Calculations on PbThSe3 (Pnma) with HSE06 yield a theoretical smallest direct gap of 1.98 eV. With HSE06, we obtain for Rb2GeS3 (C2/m) a theoretical smallest direct gap of 3.48 eV. Calculations on Tl2C2O5 (C2/c) with HSE06 yield a theoretical smallest direct gap of 4.39 eV. With r2SCAN, we obtain for SrGa2O4 (P21/m) a theoretical smallest direct gap of 3.87 eV. With HSE06, we obtain for BaBeS2 (C2/c) a theoretical smallest direct gap of 3.83 eV. With HSE06+D3, we obtain for CdSc2Se4 (Fd-3m) a theoretical smallest direct gap of 1.31 eV, a mass per unit volume of 5.01 g/cm^3 and a decomposition energy ΔE_d (compound minus competing phases) of 0 meV atom⁻¹. Calculations on LiBaBi (P63/mmc) with r2SCAN+rVV10 yield a theoretical smallest direct gap of 1.03 eV. Calculations on TlBiCl6 (C2/m) with vdW-DF3-opt2 yield a theoretical smallest direct gap of 1.87 eV. Calculations on K2ZnF4 (I4/mmm) with HSE06 yield a theoretical smallest direct gap of 8.13 eV. Calculations on AlVMoO7 (P-1) with r2SCAN yield a theoretical smallest direct gap of 3.34 eV. With HSE06, we obtain for Ag2SiO3 (P212121) a theoretical smallest direct gap of 2.02 eV. With r2SCAN, we obtain for Ba3(PO4)2 (R-3m) a theoretical smallest direct gap of 5.96 eV. With r2SCAN, we obtain for Ca2P2Se6 (P21/c) a theoretical smallest direct gap of 2.61 eV. Calculations on CuBS2 (Pna21) with HSE06 yield a theoretical smallest direct gap of 3.50 eV. In the lab, CuBS2 (I-42d) shows an optical gap of 3.61 eV (at an unstated temperature, by diffuse reflectance, on a powder). With HSE06, we obtain for defect chalcopyrite ZnGa2Te4 a theoretical smallest direct gap of 1.99 eV. In experiments on it, the band gap is 1.35 eV (defect chalcopyrite, 298 K, structure uncertain). With HSE06, we obtain for InGaS3 (P-3m1) a theoretical smallest direct gap of 1.67 eV. In experiments on InGaS3 (P61), the band gap is 2.73 eV (imaging spectroscopic ellipsometry). Calculations on RbMoO2(AsO4) (Fddd) with r2SCAN yield a theoretical smallest direct gap of 3.01 eV. Calculations on CsH (Cmcm) with HSE06 yield a theoretical smallest direct gap of 3.55 eV. When CsH (Fm-3m) is measured, the band gap is 4.4 eV (at zero pressure). With HSE06, we obtain for KGeBr3 (R3c) a theoretical smallest direct gap of 2.33 eV. Calculations on RbAuS (Cmcm) with HSE06 yield a theoretical smallest direct gap of 3.15 eV. Calculations on CsBaAs (F-43m) with HSE06 yield a theoretical smallest direct gap of 1.63 eV. Calculations on ScOF (R-3m) with r2SCAN+rVV10 yield a theoretical smallest direct gap of 4.96 eV. Calculations on SnBr2F2 (I4/mmm) with rev-vdW-DF2 yield a theoretical smallest direct gap of 1.29 eV. Calculations on LiCu2I3 (Cmc21) with HSE06 yield a theoretical smallest direct gap of 3.42 eV. With HSE06+D3, we obtain for TaOI2 (C2/m) a theoretical smallest direct gap of 1.87 eV, a mass per unit volume of 7.32 g/cm^3 and a decomposition energy ΔE_d (compound minus competing phases) of -20 meV atom⁻¹. Calculations on LiZnSbS4 (I-4) with HSE06 yield a theoretical smallest direct gap of 2.93 eV. With HSE06, we obtain for CsPaO3 (R-3) a theoretical smallest direct gap of 5.50 eV. Calculations on RbInO2 (R-3m) with HSE06 yield a theoretical smallest direct gap of 3.80 eV. With HSE06, we obtain for TlScO2 (R-3m) a theoretical smallest direct gap of 1.75 eV. Calculations on HgCdGeS4 (I-4) with HSE06 yield a theoretical smallest direct gap of 2.33 eV. With HSE06, we obtain for La2GeI2 (P3m1) a theoretical smallest direct gap of 0.82 eV. With HSE06, we obtain for CdGeO3 ilmenite a theoretical smallest direct gap of 3.52 eV.